Simulation summary

With MACE-MPA-0 (machine-learned potential), we obtain for MnSnF6 (P-1) (remark: not the ground state; without LO-TO splitting) a highest Γ-point phonon frequency of 591 cm^-1.
Calculations on SnGeSeTe (Pmc2_1) with optB88-vdW yield a bulk modulus B of 22 GPa.
With PET-OMat-S (machine-learned potential), we obtain for BeMg4SSe4 (R3m) a bulk modulus B of 50 GPa.
Calculations on Mg2ZnN2 (I4/mmm) with PBEsol yield a lowest Γ-point phonon frequency excluding acoustic modes (imaginary reported as negative) of 161.4 cm^-1, a direction-averaged lattice contribution to the thermal conductivity at 300 K of 16.88 W m-1 K-1, a κ_ph(300 K) perpendicular to the c axis of 15.88 W m-1 K-1, a κ_ph ∥ c at 300 K of 18.90 W m-1 K-1 and a Tr(κ_L)/3 at 300 K with zero isotopic mass variance of 18.02 W m-1 K-1.
Calculations on ScGa2 (Cmcm) with optB86b-vdW (remark: doubtful: it includes the strain energy of another functional's geometry) yield a formation energy of -0.47 eV per atom.
Calculations on LiHClBr (Cm) with r²SCAN yield a volume per atom of 22.7 A^3/atom.
Calculations on LaPt (Cmcm) with r²SCAN yield a density of states N(E) averaged over approximately E_F ± 0.2 eV of 0.727 states/eV per atom, a Fermi velocity averaged over the Fermi surface of 5.462 10⁵ m/s, a Drude plasma energy ħω_p averaged over directions of 5.308 eV and a directionally averaged resistivity–mean free path product of 11.17 10⁻¹⁶ Ω m².
Calculations on Pb2BiNbO6 (C2/m) with HSE06 yield a calculated energy gap of 2.74 eV.
Calculations on BaNbBiO6 (P312) with MS-PBEl yield a volume per atom of 17.1 A^3/atom.
Calculations on trimanganese silicide (Pm-3m) with HSE06 yield a density of states N(E) averaged over approximately E_F ± 0.2 eV of 0.580 states/eV per atom, a spin polarization near the Fermi level of -55.16 % and a highest spin magnetic moment among all atomic sites of 4.219 Bohr magnetons. Experiment gives Mn3Si (Fm-3m) an ordered moment of 0.19 μB (single crystal, for Mn, single-crystal neutron diffraction).
With r²SCAN, we obtain for Y2ScInN4 (Cmmm) (+2.4% biaxial strain in the (001) plane) a calculated energy gap of 1.10 eV.
Calculations on Ca4N2ClI (R-3m) with GAM yield a lowest Γ-point phonon frequency excluding acoustic modes (imaginary reported as negative) of 52.63 cm^-1, a mean high-frequency relative permittivity of 5.024, a direction-averaged n(0) of 2.241 and an optical birefringence (extraordinary minus ordinary) of -0.074.
With r²SCAN, we obtain for SrPdF6 (Fm-3m) (+1% biaxial strain in the (001) plane) a D_calc of 3.154 g/cm³, an average nearest-neighbor distance ⟨d_NN⟩ of 1.971 Å, a minimum distance from F to its nearest neighbors of 1.908 Å, a distance from F to its farthest first-shell neighbor of 1.915 Å and a strain perpendicular to the (001) plane of -0.154 %.
Calculations on TaNbSi2As2 (P4mm) with WC yield a formation energy of -0.62 eV per atom.
With PET-OMat-S (machine-learned potential), we obtain for CdTlSbTe (R3m) a bulk modulus B of 32 GPa.
Calculations on HfSi4C5 (P3m1) with GFN1-xTB (tight binding) (remark: doubtful: the cell is unstable against strain in DFT) yield a bulk modulus B of 170 GPa.